Calculations on trigonal EuCd₂P₂ in P-3m1, #164 with PBEsol yield an E_f of -0.6 eV atom⁻¹.
With vdW-DF3-opt2, we obtain for monoclinic Pb₂VO₂(SeO₃)₂Cl in P2₁, #4 an E_f of -1.5 eV atom⁻¹.
With LC-ωPBE, we obtain for LiBaB9O15 in R-3c (on the r2SCAN structure) a computed minimum direct energy gap of 13.05 eV.
Calculations on tetragonal Gd₂CuO₄ in I4/mmm, #139 with revPBE (remark: in its own antiferromagnetic order) yield a magnetic moment of 0.0 Bohr magnetons per atom.
With HSE06+D3, we obtain for LiNbO3-type LiTaO₃ an E_f of -2.8 eV atom⁻¹. Measurements on LiTaO3 (R3c) find a formation enthalpy of -1416 kJ/mol, or -2.935 eV/atom (rhombohedral, powder, 298 K, oxide melt solution calorimetry with thermochemical cycle).
Calculations on cubic LaB₆ in Pm-3m, #221 with vdW-DF-cx yield a volume per atom of 10 Å3/atom. Experiment gives it a volume of 10.26 Å³/atom (diffraction).
Calculations on monoclinic MnSiO₃ in P2₁/c, #14 with rVV10, Reuss's bound, as under hydrostatic pressure yield a bulk modulus of 72 GPa. Measurements on it find a bulk modulus of 102 GPa (clinopyroxene P21/c).
With MS2, we obtain for szomolnokite (FeSO4·H2O) in C2/c a lattice parameter a of 7.014 Å, a b of 7.645 Å, a c of 7.631 Å and a beta of 115.71 °. In experiments on it, a = 7.086, b = 7.554, c = 7.78 Å (monoclinic kieserite type (alpha), single crystal, 293 K, C2/c setting, single-crystal XRD, on the paper's own axes).
Calculations on monoclinic BaGa₄Se₇ in Pc, #7 with r²SCAN0 yield a computed energy band gap of 3.6 eV. When it is measured, the band gap is 2.91 eV (80 K).
With MS2, we obtain for RbBi2 in Fd-3m a longitudinal wave velocity v_l of 2.51 km/s, a transverse acoustic velocity of 1.20 km/s and a Debye characteristic temperature of 122 K. Measurements on RbBi2 (Fd-3m) find a Debye temperature of 127 K (single crystal, calorimetric, low-temperature specific heat).
Calculations on cotunnite (PbCl₂) (geometry optimized at the r²SCAN+rVV10 level) with DD-RSH-CAM with spin-orbit coupling yield a computed minimum direct energy gap of 5.12 eV. Measurements on it find a band gap of 4.86 eV (orthorhombic, 5 K, from n=1 and n=2 excitons, assumed hydrogenic, exciton series).
With HSE06, we obtain for β-PdH an elastic stiffness constant C33 of 217 GPa, an elastic stiffness constant C44 of 70.1 GPa and an elastic stiffness constant C66 of 70.1 GPa.
With HSE06, we obtain for zircon-type YCrO₄ a volume per atom of 13 Å3/atom. Experiment gives it a volume of 13.17 Å³/atom (diffraction).
With rev-vdW-DF2, we obtain for C15 LuFe₂ in Fd-3m, #227 a lattice parameter a of 7.064 Å. As measured, it has a = 7.222 Å (C15 Cu2Mg type).
With revPBE+D3, we obtain for rhombohedral K₂Mg(CO₃)₂ in R-3m, #166 an elastic stiffness constant C33 of 56.6 GPa, an elastic stiffness constant C44 of 9.7 GPa and an elastic stiffness constant C66 of 55.1 GPa.
With r2SCAN, we obtain for cubic BaB₆ in Pm-3m, #221 an E_f of -0.5 eV atom⁻¹. As measured, it has a formation enthalpy of -79.6 kcal/mol, or -0.493 eV/atom (298 K).
Calculations on AuIn2 in Fm-3m with AM05 yield a shear modulus (isotropic average) of 21.9 GPa, an isotropic Young's modulus of 59.2 GPa, an isotropic Poisson's ratio of 0.350, an elastic stiffness constant C11 of 90.4 GPa, an elastic stiffness constant C12 of 53.3 GPa and an elastic stiffness constant C13 of 53.3 GPa.
Calculations on monoclinic Ga₄SnSe₇ in Pc, #7 with PBE+D3 (remark: D3 may have made this false) yield a computed minimum direct energy gap of 1.75 eV. Experiment gives Ga4SnSe7 (Pc) a band gap of 2.55 eV.
With HSEsol, we obtain for HfB2O5 in P21/c a computed minimum direct energy gap of 6.40 eV.
Calculations on monoclinic Re₄Si₇ in Cm, #8 with PBE0 yield an E_f of -0.6 eV atom⁻¹.
With revPBE+D3, we obtain for orthorhombic Ba₅(BO₃)₃F in Pnma, #62 a computed minimum direct energy gap of 4.36 eV. In experiments on it, the optical gap is 5.3 eV (orthorhombic, Sr5(BO3)3F type, single crystal, 300 K, optical absorption).
With AM05, we obtain for AlB2-type CrB₂ in P6/mmm, #191 a longitudinal wave velocity v_l of 9.58 km/s, a transverse acoustic velocity of 5.58 km/s and a Debye characteristic temperature of 947 K. When it is measured, the Debye temperature is 690 K (calorimetric, corrected for antiferromagnetic magnon contribution, low-temperature heat capacity).
Calculations on CeRu2Si2 in I4/mmm with PBE yield a Ce spin moment of 0.45 Bohr magnetons.
With MS2, we obtain for trigonal CoBr₂ in P-3m1, #164 an E_f of -0.6 eV atom⁻¹. Measurements on CoBr2 (P-3m1) find a formation enthalpy of -220.9 kJ/mol (C6, 298 K).
Calculations on wurtzite BeO in P6₃mc, #186 with vdW-DF3-opt2 yield a volume per atom of 7 Å3/atom. Experimentally, it has a volume of 6.90 Å³/atom (diffraction).
Calculations on monoclinic Cu₂GeS₃ with B3LYP yield a volume per atom of 20 Å3/atom.
Calculations on chalcopyrite CuInS₂ with MS2 yield a lattice parameter a of 5.524 Å and a c of 11.138 Å. Measurements on CuInS2 (I-42d) find a = 5.52 Å (298 K).
Calculations on rhombohedral NdAlO₃ with B3LYP (remark: of the electrons alone, at long wavelengths) yield an index of refraction of 2.00 and a linear birefringence of 0.0271.
With PBEsol, we obtain for PtS in P42/mmc an E_f of -0.5 eV atom⁻¹. Experimentally, it has a formation enthalpy of -20.18 kcal/mol (298 K).
Calculations on Nd2Te3 in Pnma (on the r2SCAN+rVV10 structure) with HSE06 (remark: 4f levels left out) yield a computed minimum direct energy gap of 0.37 eV. When Nd2Te3 (Th3P4 type, I-43d) is measured, the band gap is 0.6 eV.
Calculations on CaB4O7 in P21/c with MS2 yield a computed energy band gap of 6.1 eV.
With r²SCAN+rVV10, we obtain for L12 FePd₃ a cohesive energy of 4.72 eV atom⁻¹.